Computed values

Calculations on tetragonal CaLa2Ga3 in P4/mmm with r2SCAN+SOC yield a volume per atom of 26.0 Å3/atom.

Calculations on trigonal Ti2MoVN4 in P3m1 with GGA-PBEsol yield a volume per atom of 9.3 Å3/atom.

Calculations on LaPtAs in I41md with GGA-PBEsol yield a volume per atom of 22.1 Å3/atom.

With vdW-DF3-opt1, we obtain for RbAlBrCl5 in P1 a volume per atom of 30.7 Å3/atom.

With HSE, we obtain for monoclinic Cd2Ge2As3P in C2 a volume per atom of 24.6 Å3/atom.

Calculations on Ga7As5Sb2 in I-4m2 with PET-OMat-S (machine-learned potential) yield a volume per atom of 25.5 Å3/atom.

Calculations on Al2Ga2PAs3 in Pmm2 with r²SCAN yield a volume per atom of 22.2 Å3/atom.

With PET-OMat-S (machine-learned potential), we obtain for Mg3PtAl3Si2 in P-62m a volume per atom of 17.5 Å3/atom.

In the lab, BaFBr (P4/nmm) shows a volume of 25.20 Å³/atom (diffraction). With r²SCAN, we obtain for hexagonal BaFBr in P-6m2 a volume per atom of 26.8 Å3/atom.

Calculations on trigonal Ga2Al2P3As in P3m1 with GGA-PBEsol yield a volume per atom of 20.9 Å3/atom.

Calculations on SeP2O6F2 in P-3 with rVV10 yield a volume per atom of 13.3 Å3/atom.

With GGA-PBEsol, we obtain for trigonal In2AlN3 in P3m1 (ε_[0001] = -1%, uniaxial) a volume per atom of 13.6 Å3/atom.

With LDA, we obtain for WPt2Cu in P4/mmm a volume per atom of 13.9 Å3/atom.

With rVV10, we obtain for SnPtS2TeSe in C2/m (-2.4% uniaxial strain along [010]) a volume per atom of 24.6 Å3/atom.

With GGA-PBEsol, we obtain for cubic Hf3As4 in I-43d a volume per atom of 18.5 Å3/atom.

Calculations on AcSCl in F-43m (-0.5% biaxial strain in the (111) plane) with r²SCAN yield a volume per atom of 29.2 Å3/atom.